Computed values

## zinc metaborate (I4/m, No. 87)
mTASK results
calculated min. direct gap: 6.873 eV

## In2GaAl2As5 (I-4m2, No. 119)
r2SCAN results
cell volume per atom: 25.0 Å^3/atom

## Sc3Rh2Pt (P4/mmm, No. 123), (001) in-plane biaxial strain of -3%, no out-of-plane cell relaxation
HISS results
remark: doubtful: the k-mesh, or the interpolation on it, may be too coarse
density of electronic states g(E) within roughly 0.2 eV on either side of the Fermi level: 0.303 states/eV per atom
strain-induced change in total energy: 39.15 meV/atom
average of the two in-plane principal stresses (tension taken as positive): -13.21 GPa

## Cs2CdTiO4 (I-4)
PBEsol results
remark: without LO-TO splitting
highest Γ-point phonon frequency: 767 1/cm

## LuNi4Ga2Al (R-3m, No. 166)
HISS+SOC results
calculated E_gap: 0.00 eV

## HfTaGe (P4/nmm), at 7.5 GPa
r2SCAN results
volume change: -3.941 %

## Ti2Co5NiAl4 (I4/mmm)
r2SCAN results
cell volume per atom: 11.9 Å^3/atom

## NiIn4 (Im-3m, No. 229)
PET-OMat-S (machine-learned potential) results
isotropic aggregate VP: 3.288 km s⁻¹
transverse elastic wave velocity in the polycrystal: 1.569 km s⁻¹
Debye characteristic temperature from elastic data: 182.9 K

## Re2MoTe6 (C2/m), at 4 GPa
rev-vdW-DF2 results
cell volume per atom: 22.9 Å^3/atom

## Al3N2As (Cmc2_1, No. 36), biaxial ε∥ = +1.5%, (001) plane
PET-OMAD-S (machine-learned potential) results
strain-induced change in total energy: 5.577 meV/atom
average of the two in-plane principal stresses (tension taken as positive): 4.334 GPa

## C4H4Cl2HgN2O (P2_1/c, No. 14), under 1.5 GPa
PET-OMat-S+D3(BJ) (machine-learned potential) results
cell volume per atom: 12.3 Å^3/atom
experiment: C4H4Cl2HgN2O (P21/c) at ambient pressure: volume = 13.60 Å³/atom (295 K, diffraction)

## Mg2NiAl (P63/mmc)
PBEsol+DMFT results
maximum PM-phase persistent d-shell moment: 0.026 Bohr magnetons
maximum instantaneous local moment of a d shell: 0.901 Bohr magnetons
mass enhancement factor: 1.068

## MnRh2Al (P4/mmm, No. 123)
EV93 results
calculated E_gap: 0.00 eV

## RuPt2PdSi4 (Pm, No. 6)
LAK results
remark: doubtful: it includes the strain energy of another functional's geometry
heat of formation: -0.58 eV/atom

## CH6BF4N3 (R3m), at 2 GPa
HSE06+BSE results
exciton binding energy (lowest direct state): 1.902 eV
lowest dipole-allowed exciton energy: 5.547 eV
refractive index at 589 nm including excitonic effects: 1.580

## Ca2ZnS3 (P-3m1, No. 164)
BLYP results
electron effective mass: 0.29 m_0